First-principles data

crystal; space group; system; method; remark; result; experimental value
Ga1 Zr1; P4/mmm; -; PET-OMAD-S (machine-learned potential); -; cell volume per atom 18.1 Å³ per atom; Ga1 Zr1 (I41/amd): volume 19.20 Å³/atom (diffraction)
WV5N3; P3m1; -; PBEsol; -; cell volume per atom 10.6 Å³ per atom; -
Al1 Ga2 In2 N5; R3m; -; TM; -; hole effective mass m_h* harmonically averaged over directions 0.255 m_e; -
Ag1 Ga1 O2; I4̄2d; -1.2% uniaxial strain along [110]; HSE06; -; calculated band gap E_g 1.61 eV; unstrained Ag1 Ga1 O2 (α, delafossite, R-3m): band gap 2.38 eV
O1 Zn1; P6₃mc; +0.5% biaxial strain in the (11-20) plane; r2SCAN; -; cell volume per atom 11.8 Å³ per atom; -
C1 F2 Sc2; P3̄m1; -; LDA; -; cell volume per atom 11.6 Å³ per atom; -
As1 Ca1 Mg2 P1; P3m1; -; rSCAN; doubtful: it includes the strain energy of another functional's geometry; heat of formation -1.14 eV atom⁻¹; -
F6 Mn1 Ni1; R3̄; -; LDA+U; -; maximum local spin moment 2.957 Bohr magnetons; -
Cd1 O8 Si2 Zn3; R3̄m; -; HSE06; -; calculated smallest valence-to-conduction band gap at the same k-point 3.917 eV; -
MoRh2Pt; Cmmm; -; PBEsol; -; cell volume per atom 14.2 Å³ per atom; -
Al3 Si1; Pm3̄m; -; HSE12; -; calculated band gap E_g 0.00 eV; -
Cd1 Ge1 Li2 Se2 Te2; Fmm2; +2% biaxial strain in the (010) plane; HSE06; -; calculated band gap E_g 1.38 eV; -
K2RbBiF6; R3; -; DD-RSH-CAM; -; calculated band gap E_g 9.40 eV; -
As1 In6 N1 P4; R3; -1% biaxial strain in the (0001) plane; r2SCAN; -; lowest optical phonon frequency at Γ (imaginary shown as negative) 53.59 1/cm; -
Ag1 Cu1 Zr1; I4mm; -; r2SCAN; -; "electronic density of states near the Fermi level (within about 0.2 eV) 0.509 states/eV per atom; avg. Fermi velocity v_F 2.761 10⁵ m/s; direction-averaged Drude plasma frequency 2.624 eV; in-plane Drude plasma frequency 2.962 eV; unscreened plasma frequency along c 1.767 eV; mean ρ_0 × λ over crystal directions 23.90 10⁻¹⁶ Ω m²"; -
Ga5 P4 Sb1; Imm2; -0.5% biaxial strain in the (100) plane; HSE06; -; lowest optical phonon frequency at Γ (imaginary shown as negative) 64.11 1/cm; -